Calculated properties

Within r²SCAN, LaYO3 (P-3m1) (+1% strain applied along the [0001] axis) is found to have a calculated smallest direct gap of 4.474 eV.
SiO2 (P-3m1) was studied in DFT-LDA, where its calculated smallest direct gap equals 6.640 eV. In the lab, SiO2 (P42/mnm) shows an optical gap of 8.75 eV (single crystal, 290 K, optical absorption threshold).
Within HSE, Li2TiF6 (P-31m) is found to have a calculated smallest direct gap of 7.089 eV.
Within GW (G0W0 from HSE06), Sr2IrH5 (I4mm) (+3.6% uniaxial strain along [001]) is found to have a calculated smallest direct gap of 1.975 eV.
Within QSGW, LiGaSeS (I2_12_12_1) (-1.5% biaxial strain parallel to (001)) is found to have a calculated smallest direct gap of 4.772 eV.
Within DD-PBE0, HgTa2O6 (Imm2) is found to have a calculated smallest direct gap of 3.374 eV.
Within GGA-PBEsol, KNaBa2Br6 (R3) (+0.75% biaxial strain parallel to (0001)) is found to have a calculated smallest direct gap of 4.444 eV.
Within r2SCAN0, CsRb3Sr2Ca2As4 (Fmm2) (under an applied pressure of 1 GPa) is found to have a calculated smallest direct gap of 2.970 eV.
AlSbO4 (P2_1/c) (lattice fixed to that of ScSbO4) was studied in HSE, where its calculated smallest direct gap equals 2.384 eV.
Al4P2AsSb (R3m) (at 2 GPa) was studied in r²SCAN, where its calculated smallest direct gap equals 1.156 eV.
Within SCAN, KLaTe2 (R-3m) is found to have a calculated smallest direct gap of 2.436 eV.
AlB4N5 (I-4m2) (-1% strain applied along the [110] axis) was studied in r²SCAN, where its calculated smallest direct gap equals 4.289 eV.
GaNbO4 (P2/c) was studied in GGA-PBEsol, where its calculated smallest direct gap equals 3.254 eV.
Within mBEEF, CaMg2P2O8 (P-3) (on the lattice of SrMg2P2O8) is found to have a calculated smallest direct gap of 5.551 eV.
Within DSH, CdSe (R3m) is found to have a calculated smallest direct gap of 1.736 eV. In the lab, CdSe (P63mc) shows a band gap of 1.74 eV (300 K).
Al2ZrO5 (Cmcm) (+0.5% biaxial strain in the (001) plane) was studied in sX-LDA, where its calculated smallest direct gap equals 6.473 eV.
Within GGA-PBEsol, Bi2TlO4F (C2/m) (lattice fixed to that of Bi2InO4F) is found to have a calculated smallest direct gap of 1.742 eV.
PtSe2I6 (P-1) was studied in HSE06+D3(BJ), where its calculated smallest direct gap equals 1.209 eV.
Within DFT-LDA, BTaO4 (F-43m) is found to have a calculated smallest direct gap of 4.736 eV.
Within HISS, CuRhS2 (R-3m) is found to have a calculated smallest direct gap of 2.931 eV.
Within DFT-LDA, NaRhSe2 (R-3m) (lattice fixed to that of NaRhS2) is found to have a calculated smallest direct gap of 0.732 eV.
Within revPBE0, ZnAl2SnN4 (I-4) (on the lattice of ZnGa2SnN4) is found to have a calculated smallest direct gap of 3.457 eV.
Within r2SCAN+SOC, Rb4AlGa3Si2Ge2 (Imm2) (+2.4% strain applied along the [001] axis) is found to have a calculated smallest direct gap of 0.263 eV.
MgScNO (Pmma) was studied in vdW-DF3-opt2, where its calculated smallest direct gap equals 2.136 eV.